Hf2GeSn (P3m1) by WC -> density of electronic states g(E) within roughly 0.2 eV on either side of the Fermi level 0.842 states/eV per atom, mean Fermi speed 4.836 10⁵ m/s
Ag2Te (I4/mmm, tetragonal) by DFT (r2SCAN) -> mean atomic volume 25 Å3/atom [observed: Ag2Te (P21/c): volume = 22.61 Å³/atom (diffraction)]
TlPbClI2 (P4/mmm, tetragonal), at p = 3 GPa by RPBE -> calculated energy gap 1.2 eV
B2 CoFe (Pm-3m, cubic) by DFT-PBE (remark: without LO-TO splitting) -> highest Γ-point phonon frequency 240 cm⁻¹
B2 CoGa, under biaxial strain of -3% in the (001) plane by LAK -> density of electronic states g(E) within roughly 0.2 eV on either side of the Fermi level 0.527 states/eV per atom, mean Fermi speed 2.992 10⁵ m/s, strain energy 13.21 meV/atom, average in-plane normal stress (+ tensile, − compressive) -5.359 GPa
Ti2CdP2 (P4mm), at 10 GPa by DFT-PBE -> density of electronic states g(E) within roughly 0.2 eV on either side of the Fermi level 0.867 states/eV per atom
Sr4ZrTi3O12 (Pmmm), at 4 GPa by DFT-PBEsol -> m_e* 0.59 m_0
BaSrTi2O6 (P4/mmm, tetragonal) by HSE03 -> calculated direct band gap 3.144 eV [observed: BaSrTi2O6 (alloy, Pm-3m): smallest direct gap = 3.96 eV (film, optical transmittance)]
Ag2SnBr6 (Fm-3m, cubic) by HSE06@PBE -> calculated energy gap 1.8 eV
spinel CoRh2O4, under biaxial strain of -1% in the (001) plane by DFT-PBEsol (remark: doubtful: the gap is so narrow that the bands may be inverted) -> directionally averaged hole effective mass (harmonic mean) 0.818 m_0
C49 TiSi2 (Cmcm, orthorhombic) by DFT-PBEsol -> mean atomic volume 14 Å3/atom [observed: TiSi2 (Fddd): volume = 14.14 Å³/atom (diffraction)]
TiFeAs (P-62m, hexagonal) by DFT-PBE -> unit-cell parameter a 6.385 Å, lattice parameter c 3.539 Å, ρ 7.122 g/cm^3, average nearest-neighbour interatomic distance 2.477 Å
SrCaZrTiO6 (P42/m) by rigid-ion Morse (force field) -> energy relative to the ordered I-4 structure 3.282 meV/atom
Bh CoPt (P-6m2), at 2 GPa by vdW-DF-C09 -> magnetization M 1.1 μB per atom [observed: CoPt (tetragonal, P4/mmm) at ambient pressure: saturation moment per atom = 1.18 μB]
MgCdHgS3 (P3m1, trigonal) by DFT (LDA) -> frequency of the lowest Γ-point optical mode (negative values denote imaginary frequencies) 27.67 cm⁻¹
Mo3Si5C8 (P3m1, trigonal), under biaxial strain of +1.5% in the (0001) plane by DFT (LDA) -> mean atomic volume 11 Å3/atom
layered perovskite Sr2MoO4, at p = 2 GPa by LAK -> density of electronic states g(E) within roughly 0.2 eV on either side of the Fermi level 0.321 states/eV per atom
HfTiSi2 (Cmmm) by LDA (VWN) -> density of electronic states g(E) within roughly 0.2 eV on either side of the Fermi level 0.519 states/eV per atom
HfSi7C8 (Pm) by TPSS -> m_e* 0.42 m_0
rosiaite-type SrSb2O6, under uniaxial strain of -3% in the [0001] direction, other dimensions fixed by PBE+D3(BJ) -> m_e* 0.40 m_0
GaB2N2P (P3m1, trigonal) by GW (G0W0 from PBE) -> calculated energy gap 1.8 eV
TiW3Co8 (P-4m2) by DFT-PBEsol -> ρ 12.64 g/cm^3, average nearest-neighbour interatomic distance 2.437 Å, unit-cell parameter a 4.634 Å, lattice parameter c 6.549 Å, mean distance d_avg of the 16 nearest atoms from the W site 2.744 Å
KLiTe2 (P63/mmc), at 1.5 GPa by DFT-PBEsol -> frequency of the lowest Γ-point optical mode (negative values denote imaginary frequencies) -38.06 cm⁻¹
Pb3ZrPtS7 (I4mm) by DFT (r2SCAN) -> density of electronic states g(E) within roughly 0.4 eV on either side of the Fermi level 0.243 states/eV per atom
InGaAlSb3 (P3m1, trigonal) by DFT-PBE (remark: doubtful) -> elastic constant C44 22.23 GPa, Poisson's ratio (Hill) 0.271, Vickers hardness H_V from an empirical formula 3.467 GPa, speed of sound (longitudinal, polycrystalline) 3.861 km s⁻¹, v_t (polycrystal) 2.164 km s⁻¹, θ_D^el 224.6 K
Co5Ag6Cu (P3m1, trigonal), under biaxial strain of -2.4% in the (10-10) plane by DFT (r2SCAN) -> density of electronic states g(E) within roughly 0.4 eV on either side of the Fermi level 0.621 states/eV per atom, near-E_F spin polarization -57.90 %, largest atomic spin magnetic moment 2.039 μB
ordered W0.5Mo0.5N (Cc, monoclinic), under biaxial strain of -3% in the (001) plane by DFT-PBEsol -> density of electronic states g(E) within roughly 0.4 eV on either side of the Fermi level 0.442 states/eV per atom, strain energy 37.59 meV/atom, average in-plane normal stress (+ tensile, − compressive) -20.14 GPa
AlN (F-43m), +1.5% uniaxial strain along [111], other dimensions held by PBEsol+D3(BJ) -> strain energy 3.138 meV/atom, uniaxial stress (tension positive) 6.441 GPa
Ga4PAsSb2 (R3m, rhombohedral) by PET-OMAD-S (machine-learned potential) -> elastic constant C44 27.36 GPa
ReSTe (P-6m2, hexagonal) by PBE+D3(BJ) -> unit-cell parameter a 3.310 Å, lattice parameter c 12.73 Å, ρ 9.509 g/cm^3, average nearest-neighbour interatomic distance 2.555 Å, shortest bond length from Re to its first coordination sphere 2.398 Å, d_max from Re to its first coordination shell 2.712 Å
LiBiO3 (R-3) by DFT-PBEsol -> static relative permittivity 14
GeSSe (P3m1, trigonal) by rev-vdW-DF2 -> G_VRH 19.43 GPa, Hill-averaged Young's modulus 49.91 GPa, elastic constant C11 116.0 GPa, elastic constant C12 41.39 GPa, elastic constant C13 20.23 GPa, elastic constant C33 31.44 GPa